| crystal | space group | case | experimental value | functional | volume [Å^3/atom] |
|---|---|---|---|---|---|
| rhombohedral SrB$_2$PbSe$_6$ | R$\bar{3}$ | - | - | DFT-PBEsol | 27.5 |
| hexagonal Cu$_3$Al | P6$_3$/mmc | - | - | EAM (force field) | 11.6 |
| orthorhombic LiMgIr$_4$Sn$_4$ | Pmm2 | ε$_{biax}$ = +1.5% in the (001) plane | - | PET-MAD-S 1.6 (machine-learned potential) | 18.7 |
| rhombohedral Sc$_4$RuCo$_2$Zn | R$\bar{3}$m | - | - | hybrid DFT (HSE06) | 16.1 |
| monoclinic La$_2$Fe$_2$CSi$_2$ | C2/m | - | - | DFT (r2SCAN) | 17.8 |
| cubic BaSrAgBi | F$\bar{4}$3m | ε$_{biax}$ = +2% in the (111) plane | - | DFT (r2SCAN) | 35.8 |
| Sr6AsP2At3 | C2/m | -2% uniaxial strain along [100] | - | PET-MAD-S 1.6 (machine-learned potential) | 36.9 |
| cubic TaIr | Pm$\bar{3}$m | - | TaIr (Pmma): volume = 15.47 Å³/atom (diffraction) | vdW-DF3-opt1 | 16.2 |